DFT results

Crystal; Symmetry; System; Theory; Remark; Largest on-site spin moment [μ_B]; lab value
Rb2NaCoF6; Fm-3m; -; PBE+U; -; 3.248; -
Ta3Nb2CrN6; P3; -; r2SCAN; doubtful; 2.030; -
rhombohedral chromium tribromide; -; two-dimensional (2D) nanosheet, 2 layers thick; r2SCAN; -; 3.044; -
CeLaH4; R-3m; -; LAK; -; 0.975; -
manganese(II) metaphosphate; P-31m; -; PBEsol; -; 4.214; -
H4Pb2CuO4BrCl; P4mm; -; PBE+U; -; 0.707; -
calcium copper titanate; Im-3; -; AM05+U; -; 0.628; ordered moment 0.796 μB (for Cu, 2 K, four-circle neutron diffraction)
zincblende Si0.5Ge0.5; -; v_Si⁰ center, periodic cell with 54 atoms; PBEsol0; -; 0.175; -